Computed values

[MACE-MPA-0 (machine-learned potential)] Al3AuCo [P3m1], under uniaxial strain of -1% in the [0001] direction: volume = 15.3 Å³ per atom
[HSE06@PBE] Al2Ga2PAs3 [P-4m2], ε_biax = -1% in the (001) plane: computed smallest direct gap = 1.962 eV
[GGA-PBE] RbCsClI [R3m], at the lattice parameters of CsKClI: mean distance to the nearest neighbour = 3.466 Å, mean distance from the Rb site to its 6 nearest neighbours = 3.500 Å
[DFT-LDA] Ti3C2Ge MAX phase, ε_biax = +2.4% in the (0001) plane: volume = 12.1 Å³ per atom
[MACE-MPA-0+D3(BJ) (machine-learned potential)] AlYO3 [R32], under uniaxial strain of -2% in the [0001] direction: volume = 11.4 Å³ per atom [expt.: unstrained AlYO3 (P63/mmc): volume = 12.34 Å³/atom (diffraction)]
[GGA-PBEsol] InC [Fm-3m] (remark: without LO-TO splitting): highest zone-center phonon frequency = 350 cm⁻¹
[r²SCAN+SOC] SnHfSrBaO6 [Pmmm], under uniaxial strain of +1.6% in the [010] direction: volume = 14.1 Å³ per atom
[GGA-PBEsol] PbSn2Si [P-4m2]: bulk modulus = 45 GPa
[GGA-PBEsol] Fe2PdNi [P3m1], at 10 GPa: change in volume = -4.380 %
[PBE+D3(BJ)] CuAu-ordered Ga2PAs [P-4m2]: shear modulus (Hill average) = 47.43 GPa, Young's modulus (Hill average) = 117.9 GPa, elastic constant C11 = 148.6 GPa, elastic constant C12 = 25.89 GPa, elastic constant C13 = 54.53 GPa
[GGA-PBEsol] MgCu2-type SrAl2 [Fd-3m]: bulk modulus = 52 GPa
[GGA-PBE] HfZrO4 [P21/m], -1.5% biaxial strain in the (010) plane, other dimensions held: energy relative to the unstrained cell = 6.742 meV/atom, mean in-plane stress, positive in tension = -6.086 GPa
[GGA-PBEsol] InScO3 [R32]: computed smallest direct gap = 3.129 eV
[r²SCAN+D3(BJ)] LaTe2 [Pa-3]: density = 5.620 g/cm³, mean distance to the nearest neighbour = 3.223 Å, lattice constant a = 7.752 Å, shortest distance from La to another atom = 3.223 Å [expt.: LaTe2 (Fe2As structure, P4/nmm): density = 6.82 g/cm³]
[GGA-PBEsol] monoclinic Ga2O3, under uniaxial strain of +3% in the [100] direction: energy relative to the unstrained cell = 3.945 meV/atom, uniaxial stress, positive in tension = 4.222 GPa
[HSEsol] Ti2HfSe6, two-dimensional structure, in-plane uniaxial ε = +2.4%, ⊥ shortest lattice translation, other dimensions kept constant (remark: doubtful: the step to a band edge, which was taken from another method's bands, may not hold here): electron affinity = 5.16 eV